With PET-OMAD-S (machine-learned potential), we obtain for a (11-20)-oriented YScPd4Sn2 surface (R-3m, no. 166) (d_slab = 4.6 Å) a surface formation energy of 1.03 J m-2.
With MACE-MPA-0 (machine-learned potential), we obtain for SrNi2P2 (I4/mmm, no. 139) (remark: without LO-TO splitting) a highest-frequency Γ mode without LO–TO splitting of 288 1/cm.
With DFT-r2SCAN, we obtain for W5Ta2Mo2 (Immm) an average bond length from Ta to its 8 closest atoms of 2.789 Å.
With rMS-RPBEl, we obtain for the (100) surface of Rh3Ga (I4/mmm) (7.7 Å film) (remark: doubtful: it includes the strain energy of another functional's geometry) a surface formation energy of 2.22 J m-2.
With DFT-HSE06, we obtain for Na2Ga2GeS6 (Fdd2, no. 43) a lattice constant a of 12.57 Å, a lattice parameter b of 22.79 Å and a lattice parameter c of 7.416 Å. Measurements on it find a = 12.405, b = 22.73, c = 7.274 Å (single crystal, 293 K, single-crystal X-ray diffraction, on the paper's own axes).
Calculations on S_{Te} (site 3 of 3) in Zr5Te6 (P-3m1, no. 164) (1 out of 18) with DFT-PBEsol yield a substitution energy E_sub of -0.84 eV.
Calculations on TaCo6Ge6 (P6/mmm, no. 191) with DFT-PBEsol yield an incompressibility of 205 GPa.
Calculations on V_{Se}× (site 3 of 4) in ordered Sn0.5Ge0.5Se2 (Pc, no. 7) (36-atom simulation cell) with DFT-r2SCAN yield a computed largest gap near EF of 1.446 eV and a computed energy gap between occupied and unoccupied states of 1.446 eV.
Calculations on Rh2PdAl3 (P4/mmm) with MVS yield a N(E) within ~0.4 eV of EF of 0.331 states/eV per atom.
With MACE-MPA-0 (machine-learned potential), we obtain for a (1 1 0)-oriented V5Mo3 surface (P4/mmm, no. 123) (d_slab = 8.5 Å) a surface formation energy of 2.66 J m-2.
Calculations on the (010) surface of Zr5In (Cmmm) (6.8 Å film) with DFT-r2SCAN yield an average nearest-neighbor distance of 3.107 Å, a height difference between the highest and lowest nuclei in the film of 4.356 Å and a shortest nearest-neighbor distance of 3.105 Å.
Calculations on La4SnPb3O4 (I4mm, no. 107) with DFT-r2SCAN yield a volume per atom of 24.1 Å³/atom.